tetrahedrite Cu12S13Sb4 was studied in rVV10, where its formation energy equals -0.26 eV/atom. When it is measured, the formation enthalpy is -929.8 kJ/mol (powder, 298 K, EMF with a Cu+ solid electrolyte).
A15 Cr3Ir was studied in BLYP, where its formation energy equals -0.10 eV/atom.
Li2MoO6Te in P21/c, No. 14 was studied in B3LYP, where its volume equals 12.8 Å³/atom. In the lab, it shows a volume of 12.17 Å³/atom (293 K, diffraction).
the Gd-Pt compound GdPt in Pnma, No. 62 was studied in vdW-DF3-opt2, where its net magnetic moment equals 3.56 μB/atom. As measured, GdPt (Pnma) has a net moment of 3.35 μB/atom (at 4.2 K, from the spontaneous magnetisation).
cotunnite-type PbBr2 in Pnma was studied in HSE06+D3, where its calculated band gap equals 4.08 eV. In the lab, it shows a band gap of 4.23 eV (from exciton spectrum).
Ba3ClO10P3 in Pca21, No. 29 (based on the r2SCAN crystal structure) was studied in PBEsol-1/2, where its calculated least direct gap equals 7.88 eV.
Within RPA, NiSO4 in Cmcm (on the r2SCAN+U structure) (remark: from ferromagnetic fcc Ni and O₂ molecules) is found to have a formation energy of -1.37 eV/atom. When it is measured, the formation enthalpy is -213 kcal/mol (298 K, dissociation pressure).
half-Heusler CoSbTi was studied in r²SCAN, where its isotropic shear modulus equals 84.9 GPa, its isotropic Young's modulus equals 215 GPa, its isotropic Poisson's ratio equals 0.268, its elastic constant C11 equals 289 GPa, its elastic constant C12 equals 86.9 GPa and its elastic constant C13 equals 86.9 GPa. In the lab, CoSbTi (F-43m) shows a Young's modulus of 196 GPa (half-Heusler, polycrystal, spark plasma sintered, PEM).
Within revTPSS, rock-salt LaS in Fm-3m, No. 225 is found to have a bulk modulus of 85 GPa. Measurements on LaS (Fm-3m) find a bulk modulus of 89 GPa (powder, synchrotron X-ray diffraction in a diamond anvil cell).
Within r2SCANh, sillenite Bi12GeO20 is found to have a lattice constant a of 10.170 Å. As measured, it has a = 10.145 Å.
Within BEEF-vdW, Heusler Co2FeSi is found to have a volume of 11.3 Å³/atom.
rutile F2Mg in P42/mnm, No. 136 (based on the r2SCAN crystal structure) was studied in G0W0@PBE, where its calculated band gap equals 12.12 eV. Measurements on it find a band gap of 12.2 eV.